Simulation summary

Compound, Space group, System, Functional, Theoretical smallest direct gap [eV], experiment
ordered Mg0.5Zn0.5O, No. 160, biaxially strained by +1% in the (0001) plane, HSE06@PBE, 3.426, "Mg0.5Zn0.5O (alloy, P63mc): band gap = 4.5 eV (film)"
1T-HfSe2, P-3m1, -2% uniaxial strain along [0001], sX-LDA, 1.638, "unstrained HfSe2 (1T, P-3m1): smallest direct gap = 2.02 eV (reflectivity)"
Sn2HfS3Se3, No. 156, -, DD-r2SCANH, 2.211, -
ordered Sc0.5In0.5N, No. 59, -, DFT-HSE06, 3.184, -
ZnPInS4, No. 74, -, DFT-HSE06, 1.786, -
ordered Si0.5Ge0.5O2, No. 30, -, DFT-HSE06, 5.504, -
C40 CrSi2, No. 180, biaxially strained by -1% in the (0001) plane, DFT-PBEsol, 0.584, unstrained CrSi2 (P6222): smallest direct gap = 0.67 eV (optical absorption)
ordered InP0.4As0.6, No. 119, using the In5P2Sb3 cell parameters, MGGAC, 0.528, "InP0.4As0.6 (alloy, F-43m): band gap = 0.79 eV (film, 77 K, photoluminescence)"
BaScF5, No. 123, using the BaYF5 cell parameters, HLE16, 3.859, -
3R-InSe, -, "uniaxially strained by +3% along [1-100], zero transverse strain", B3LYP, 1.074, "unstrained InSe (rhombohedral, R3m): smallest direct gap = 1.35 eV"
AgZnAsSe4, I-4, -, DD-RSH-CAM, 1.853, -
Cs2AgBr, R3m, -, DFT-r2SCAN, 2.139, -